{"compound": "franklinite (ZnFe2O4)", "system": "on the r2SCAN+U structure", "experiment": "band gap = 1.92 eV (spinel)", "method": "r²SCAN0", "computed VBM–CBM gap [eV]": 4.34}
{"compound": "α-Li2IrO3", "method": "optB86b-vdW", "remark": "the same as without the splitting, since it is a metal in optB86b-vdW", "ω_max(Γ) with LO-TO splitting [cm⁻¹]": 596}
{"compound": "Ti2CS", "space_group": "P63/mmc, no. 194", "method": "rev-vdW-DF2", "E_form [eV per atom]": -1.38}
{"compound": "LaOBr", "space_group": "P4/nmm, no. 129", "system": "on the r2SCAN structure", "experiment": "band gap = 5.35 eV (powder, diffuse reflectance)", "method": "PBE0", "computed smallest direct band-gap energy Eg,dir [eV]": 6.02}